Simulation summary

| compound | space group | system | experimental value | functional | result |
|---|---|---|---|---|---|
| tetragonal B2NP | #122 | (110) in-plane biaxial strain of +1.5% | - | SevenNet-0 (machine-learned potential) | cell volume per atom 8.6 Å³ per atom |
| monoclinic TaNbMo2 | #10 | - | - | DFT (r2SCAN) | cell volume per atom 16.7 Å³ per atom |
| trigonal CaAl2Si2 | #164 | - | - | DFT-PBEsol | ρ(300 K) 37.8 μΩ-cm |
| 4H-silver | #194 | initialized in the P63/mmc phase | Ag (Fm-3m): plasma energy = 8.88 eV (Drude fit to reflectance), plasma energy = 9 eV (approximate, Drude plasma energy), plasma energy = 9.2 eV (Drude plasma energy) | DFT (r2SCAN) | DOS near EF (about ±0.2 eV) 0.261 states/eV per atom; ħω_p (directional average) 9.163 eV; ab-plane unscreened plasma frequency 9.174 eV; Drude plasma energy ħω_p along the c axis 9.141 eV; directionally averaged resistivity–mean free path product 8.630 10⁻¹⁶ Ω m²; in-plane ρλ product 8.469 10⁻¹⁶ Ω m² |
| tetragonal Pt2GeSi | #123 | - | - | DFT-PBE | DOS near EF (about ±0.2 eV) 0.493 states/eV per atom; mean magnitude of the group velocity on the Fermi surface 6.638 10⁵ m/s |
| rhombohedral germanium telluride | - | (0001) in-plane biaxial strain of +1.2% | unstrained GeTe (R3m): optical gap = 0.5 eV | DFT-PBE | computed band gap Eg 0.62 eV |
| trigonal HfSiC2 | #156 | - | - | DFT-PBEsol | formation energy -0.06 eV/atom |
| cubic aluminum | #225 | (111) in-plane biaxial strain of +1.6% | unstrained Al (Fm-3m): plasma energy = 14.8 eV, plasma energy = 14.76 eV (Drude fit to measurements, epsilon infinity taken as 1), plasma energy = 14.76 eV (Drude parameter), product of resistivity and mean free path = 7.6 10⁻¹⁶ Ω m² (single crystal, by Fuchs' model, residual resistivity against thickness) | DFT (r2SCAN) | DOS near EF (about ±0.2 eV) 0.361 states/eV per atom; mean magnitude of the group velocity on the Fermi surface 15.22 10⁵ m/s; ħω_p (directional average) 12.40 eV; ab-plane unscreened plasma frequency 12.52 eV; Drude plasma energy ħω_p along the c axis 12.18 eV; directionally averaged resistivity–mean free path product 5.296 10⁻¹⁶ Ω m² |